DFT results

| Compound | Space group | System | Method | Remark | Result | lab value |
|---|---|---|---|---|---|---|
| SiS2 | Pa-3 | - | HSE06+D3(BJ) | - | calculated energy gap 0.00 eV | - |
| monoclinic K₂H₂Te | C2/c, monoclinic | - | sX-LDA | - | calculated minimum vertical band gap 3.514 eV | - |
| GaCr₂C MAX phase | - | (0001)-plane biaxial strain: -3%, cell clamped out of plane | r²SCAN | - | 589 nm reflectivity 41.44 %; refractive index at 589 nm 3.906; optical constant k at λ = 589 nm 1.616; refractive index at 193 nm 2.405; optical constant k at λ = 193 nm 3.237 | - |
| hexagonal In₅C₃P | P6₃mc, hexagonal | - | HSE | - | calculated energy gap 0.00 eV | - |
| full-Heusler Fe₂TiGe | Fm3̄m, cubic | - | GGA-PBEsol | doubtful: the gap is so narrow that the bands may be crossed or inverted | calculated minimum vertical band gap 0.148 eV | - |
| tetragonal AlGaNi₂Mn₂Ti₂ | P4̄m2, tetragonal | - | PET-OMat-S (machine-learned potential) | - | average volume per atom 12.6 Å^3/atom | - |
| orthorhombic PtCe | Cmcm, orthorhombic | +2.4% strain applied along the [100] axis | PET-OMat-S (machine-learned potential) | - | average volume per atom 23.7 Å^3/atom | unstrained PtCe (Cmcm): volume = 23.78 Å³/atom (diffraction) |
| monoclinic AlIn₂P₃ | C2/m, monoclinic | +0.75% (001) biaxial strain | GGA-PBEsol | - | 589 nm reflectivity 57.54 %; refractive index at 589 nm 4.369; optical constant k at λ = 589 nm 3.511; refractive index at 193 nm 0.864; optical constant k at λ = 193 nm 2.544 | - |
| tetragonal Ga₃PtLa | I4mm, tetragonal | - | PET-OMat-S (machine-learned potential) | without LO-TO splitting | maximum zone-center phonon frequency (no LO-TO splitting) 211 cm-1 | - |
| monoclinic LiSeAsS | Cm, monoclinic | +1% (100) biaxial strain | GGA-PBEsol | - | harmonic mean of the directional hole effective masses 0.226 m0; 50th-percentile optical transition energy 1.165 eV | - |
| Pt4Cu3Al | I4/mmm | +2% biaxial strain in the (001) plane | r²SCAN | doubtful | average in-plane stress (tensile positive) 1.997 GPa | - |
| RhGe2 | Fm-3m | - | r²SCAN | - | formation energy per atom -0.29 eV per atom | - |
| tetragonal Rh₂TaMg | P4/mmm, tetragonal | - | PBEsol+SOC | doubtful: it relaxed to a cell whose proportions differ from the given one's by over 8%; without LO-TO splitting | maximum zone-center phonon frequency (no LO-TO splitting) 318 cm-1 | - |
| monoclinic CdLi₂SiS₂Se₂ | Cc, monoclinic | -1.5% (001) biaxial strain | r²SCAN | - | conduction-band effective mass 0.25 m0 | - |
| C14H8O2 | P21/c | at 0.5 GPa | MS1 | doubtful | harmonic mean of the directional hole effective masses 2.526 m0 | - |
| trigonal In₅AlP₄Bi₂ | P3m1, trigonal | - | r²SCAN+SOC | - | electronic density of states near the Fermi level (within about 0.4 eV) 0.134 states/eV per atom | - |
| monoclinic CdSn₂Pb₃Te₆ | C2/m, monoclinic | at a pressure of 0.5 GPa | HSE | - | calculated minimum vertical band gap 0.895 eV | - |
| cubic CoW₂Ta | Fm3̄m, cubic | - | HSE | not the ground state; doubtful: it includes the strain energy of another functional's geometry | formation energy per atom 0.28 eV per atom | - |
| tetragonal GaCu₄Mg₃ | I4/mmm, tetragonal | - | PET-OMat-S (machine-learned potential) | - | elastic constant C44 60.85 GPa; VRH Poisson's ratio 0.304; longitudinal wave speed c_L in a polycrystal 4.739 km s⁻¹; transverse wave speed c_T in a polycrystalline solid 2.515 km s⁻¹; Debye temperature from elastic wave velocities 340.7 K | - |
| AgZn2GaSe4 | I-42m | - | GGA-PBEsol | - | conduction-band effective mass 0.07 m0 | - |
| orthorhombic AlAgS₂ | Pna2₁, orthorhombic | - | HSE06+BSE | - | n_BSE(589 nm) 2.520 | AlAgS2 (chalcopyrite, I-42d): refractive index = 2.3 |
| Ti5Co6Ni | Immm | at 4.5 GPa | r²SCAN | - | electronic density of states near the Fermi level (within about 0.4 eV) 0.720 states/eV per atom | - |
| trigonal NbTaVN₃ | P3m1, trigonal | - | PET-OMat-S (machine-learned potential) | - | elastic constant C44 156.1 GPa; VRH Poisson's ratio 0.345; longitudinal wave speed c_L in a polycrystal 6.426 km s⁻¹; transverse wave speed c_T in a polycrystalline solid 3.122 km s⁻¹; Debye temperature from elastic wave velocities 480.8 K | - |
| trigonal Ga₃In₅Se₈ | P3m1, trigonal | - | rev-vdW-DF2 | - | average volume per atom 28.1 Å^3/atom | - |